According to PBE+D3(BJ), an isolated sheet of MoVS$_{3}$Te (Pm, monoclinic) (1-layer) (remark: doubtful) has a work function Φ of 5.83 eV.

At the DFT (LDA) level, the SnSb$_{2}$S$_{2}$Te$_{2}$ (10$\bar{1}$1) surface (R$\bar{3}$m, rhombohedral) (slab thickness = 10.6 Å) (remark: doubtful) shows a work function Φ of 4.63 eV.

At the DFT-PBEsol level, the VNbO$_{4}$ (100) surface (I$\bar{4}$m2, tetragonal) (slab thickness = 5.8 Å) shows a work function Φ of 3.98 eV.

At the WC level, a neutral Te vacancy (site 4 of 6) in a sheet of Bi2InSbTe6 (20-atom cell) shows a work function Φ of 4.35 eV.

At the DFT (LDA) level, the (010) surface of BiVN2F2 (Cmmm) (7.5 Å film) shows a work function Φ of 5.81 eV.

According to DFT-r2SCAN, the (001) surface of MnP-type WP (Pnma) (9.3 Å film) has a work function Φ of 4.88 eV.

At the DFT (LDA) level, the (11-20) surface of InGaP2 (R-3m) (3.8 Å film) shows a work function Φ of 5.08 eV.

At the PBE+D3(BJ) level, a phosphorus-on-sulfur substitution (3-fold site) in a sheet of Bi$_{2}$S$_{3}$ (x_P = 4.76%) (remark: doubtful) shows a work function Φ of 6.25 eV.

At the DFT-r2SCAN level, the TaSTe (001) surface (I$\bar{4}$m2, tetragonal) (slab thickness = 10.4 Å) shows a work function Φ of 4.82 eV.

At the DFT-PBE level, the Pt$_{2}$AgZn (110) surface (P4/mmm, tetragonal) (slab thickness = 6.1 Å) shows a work function Φ of 4.91 eV.

According to DFT-PBE, a (10-10) film of NiTe2 (about 10 Å thick) has a work function Φ of 4.68 eV.

Experimentally, BaFe2As2 (122-type iron arsenide, I4/mmm) has a work function of 1.8 eV ((001) face, photoemission spectroscopy). According to DFT-PBEsol, the tetragonal BaFe$_{2}$As$_{2}$ (101) surface (slab thickness = 3.7 Å) (remark: doubtful) has a work function Φ of 4.31 eV.

At the DFT-PBEsol level, the GaTa$_{4}$Se$_{8}$ (001) surface (F$\bar{4}$3m, cubic) (slab thickness = 5.2 Å) shows a work function Φ of 4.68 eV.

According to r²SCAN+rVV10, the Hf$_{2}$Cd (001) surface (I4/mmm, tetragonal) (slab thickness = 13.7 Å) has a work function Φ of 4.35 eV.

In the lab, NiSi (Pnma) shows a work function of 4.84 eV. According to DFT (LDA), the NiSi (010) surface (Pmmn, orthorhombic) (slab thickness = 14.6 Å) has a work function Φ of 5.09 eV.

At the DFT-PBEsol level, the NbAs (100) surface (I4$_{1}$md, tetragonal) (slab thickness = 3.5 Å) shows a work function Φ of 4.90 eV.

According to DFT-PBEsol, the (11-20) surface of TaInS2 (P-6m2) (9.8 Å film) has a work function Φ of 4.15 eV.

According to DFT-r2SCAN, the Rb$_{2}$Pd$_{3}$Se$_{4}$ (010) surface (Fddd, orthorhombic) (slab thickness = 11.3 Å) has a work function Φ of 4.22 eV.

At the DFT-PBEsol level, a (010) slab of ordered TiSi$_{0.5}$Ge$_{0.5}$ (~7 Å thick, indexed on the ordered crystal's axes, outermost Ge replaced by Pt) shows a work function Φ of 4.07 eV.

Measurements on Sb (rhombohedral, R-3m) find a work function of 4.55 eV. At the PBEsol+SOC level, the rhombohedral Sb (0001) surface (slab thickness = 18.4 Å) (remark: doubtful: the k-mesh, or the interpolation on it, may be too coarse) shows a work function Φ of 4.29 eV.

According to DFT (LDA), an isolated sheet of ZrTe$_{2}$ (P$\bar{3}$m1, trigonal) (1-layer) has a work function Φ of 5.13 eV.

According to optB86b-vdW, a (100) film of TaGa2Al (about 8 Å thick, with Sn for the outermost Al) has a work function Φ of 4.46 eV.

At the DFT-PBEsol level, a (110) slab of HfNiSi (~10 Å thick, indexed on the ordered crystal's axes, outermost Hf replaced by Sc) shows a work function Φ of 3.72 eV.

According to r²SCAN+rVV10, the TiWNi$_{2}$ (110) surface (P4/mmm, tetragonal) (slab thickness = 7.5 Å) (remark: doubtful) has a work function Φ of 4.26 eV.